Computed values

With PBE, we obtain for Sc2Co2N3Cl3 [P-6m2, no. 187] (remark: not the ground state) a density of 3.877 g/cm³, a mean distance to the nearest neighbour of 2.162 Å, a lattice constant a of 3.517 Å, a lattice constant c of 14.24 Å and a mean distance from the Co site to its first shell of neighbours of 2.022 Å.

In experiments on unstrained ZrN (rocksalt, Fm-3m), the density is 7.3 g/cm³ (X-ray density). With PBEsol, we obtain for rock-salt ZrN (under biaxial strain of +2.4% in the (001) plane) a density of 7.128 g/cm³, a mean distance to the nearest neighbour of 2.257 Å, a shortest distance from Zr to its first shell of neighbours of 2.257 Å, a longest distance from Zr to its first shell of neighbours of 2.331 Å and a strain normal to the (001) plane of -0.859 %.

With PBE, we obtain for LiAgV2O4 [P2/m, no. 10] a density of 4.898 g/cm³, a mean distance to the nearest neighbour of 1.982 Å, a lattice constant a of 5.074 Å, a lattice constant b of 3.087 Å, a lattice constant c of 6.320 Å and a β of the conventional cell of 106.0 °.

Calculations on AgBiO2 [P4mm, no. 99] with PBE+D3(BJ) yield a density of 9.555 g/cm³, a mean distance to the nearest neighbour of 2.289 Å, a lattice constant a of 4.072 Å, a lattice constant c of 3.656 Å and a mean distance from the Bi site to its 4 nearest neighbours of 2.269 Å.

As measured, FeB (Cmcm) has a = 2.951, b = 7.564, c = 2.953 Å (powder, X-ray diffraction, on the paper's own axes). As measured, FeB (Pnma) has a density of 6.75 g/cm³. Calculations on FeB [Cmcm] with PBEsol yield a density of 7.139 g/cm³, a mean distance to the nearest neighbour of 1.964 Å, a lattice constant a of 2.840 Å, a lattice constant b of 7.399 Å, a lattice constant c of 2.951 Å and a mean distance from the Fe site to its 7 nearest neighbours of 2.116 Å.

Calculations on CuAu-I ordered InGaAs2 [P-4m2] with PBE yield a density of 5.215 g/cm³, a mean distance to the nearest neighbour of 2.554 Å, a lattice constant a of 4.214 Å, a lattice constant c of 5.996 Å and a mean distance from the As site to its 4 nearest neighbours of 2.588 Å.

Calculations on LaLuSc2O6 [P-3m1, no. 164] with LDA yield a density of 6.170 g/cm³, a mean distance to the nearest neighbour of 2.077 Å, a lattice constant a of 3.588 Å, a lattice constant c of 12.06 Å and a mean distance from the Lu site to its 6 nearest neighbours of 2.258 Å.

With r²SCAN+D3(BJ), we obtain for WSe3 [P4/ncc, no. 130] a density of 6.113 g/cm³, a mean distance to the nearest neighbour of 2.345 Å, a lattice constant a of 6.174 Å, a lattice constant c of 11.99 Å and a shortest distance from W to another atom of 2.238 Å.

With PBEsol, we obtain for InPb [C2/m, no. 12] a density of 9.584 g/cm³, a mean distance to the nearest neighbour of 3.294 Å, a lattice constant a of 11.45 Å, a lattice constant b of 3.572 Å, a lattice constant c of 5.661 Å and a β of the conventional cell of 105.5 °.

With PBE+D3(BJ), we obtain for AgBiCl4 [C2/m, no. 12] a density of 4.592 g/cm³, a mean distance to the nearest neighbour of 2.725 Å, a lattice constant a of 11.82 Å, a lattice constant b of 4.035 Å, a lattice constant c of 7.048 Å and a β of the conventional cell of 99.30 °.

Calculations on Ta2NbP3 [Amm2, no. 38] with PBEsol yield a density of 9.773 g/cm³, a mean distance to the nearest neighbour of 2.519 Å, a lattice constant a of 3.317 Å, a lattice constant b of 3.285 Å, a lattice constant c of 17.08 Å and a mean distance from the P site to its 6 nearest neighbours of 2.520 Å.

With rev-vdW-DF2, we obtain for WSbCl [P-6m2, no. 187] a density of 9.028 g/cm³, a mean distance to the nearest neighbour of 2.692 Å, a lattice constant a of 3.141 Å, a lattice constant c of 14.68 Å and a mean distance from the Sb site to its 3 nearest neighbours of 2.822 Å.